D023 ZrAl3: calculated and measured properties

Resistivity at 300 K: calculated: DFT-r2SCAN 10 μΩ cm | experiment: 17 μΩ cm (293 K)
C11: calculated: PET-OMat-S (machine-learned potential) 191.6 GPa; DFT-PBE 209.3 GPa; EAM (force field) 69.61 GPa; DFT-r2SCAN 223 GPa | experiment: 208.8 GPa (295 K)
Band gap: calculated: AM05 0.00 eV; DFT-r2SCAN 0.00 eV; BLYP 0.00 eV; optB86b-vdW 0.00 eV; DFT-PBE 0.00 eV; r2SCAN+rVV10 0.00 eV; optB88-vdW 0.00 eV; rSCAN 0.00 eV; TPSS 0.00 eV; PBE+SOC 0.00 eV; PW91 0.00 eV; DFT (LDA) 0.00 eV; r2SCAN+D3(BJ) 0.00 eV; DFT-PBEsol 0.00 eV | experiment: 0 eV (tetragonal, a metal, no gap)
Melting point: calculated: PET-MAD corrected by r2SCAN, by thermodynamic integration, by a potential corrected by DFT 1952 K; DFT-r2SCAN 1900 K | experiment: 1582 °C, or 1855 K (DO23); 1580 °C, or 1853 K; 1577 °C, or 1850 K (D0_23, congruent)
Young's modulus: calculated: DFT-r2SCAN 214 GPa; DFT-PBE 198.5 GPa; PET-OMat-S (machine-learned potential) 182.2 GPa | experiment: 196 GPa (tetragonal)
Lattice constant a: calculated: optB86b-vdW 4.004 Å; revTPSS 3.992 Å; DFT-HSE06 3.994 Å; DFT-PBE 4.013 Å; r2SCAN+rVV10 3.994 Å; SCAN 3.994 Å; DFT (LDA) 3.953 Å; BLYP 4.058 Å; DFT-PBEsol 3.985 Å; DFT-r2SCAN 3.998 Å; PBE+D3 3.968 Å; PBE0 3.997 Å; rVV10 4.019 Å; HSEsol 3.98 Å | experiment: 4.01 Å (D0_23); 4.014 Å (powder X-ray diffraction)
Poisson's ratio: calculated: DFT-PBE 0.179; PET-OMat-S (machine-learned potential) 0.198; DFT-r2SCAN 0.18 | experiment: 0.19 (single crystal)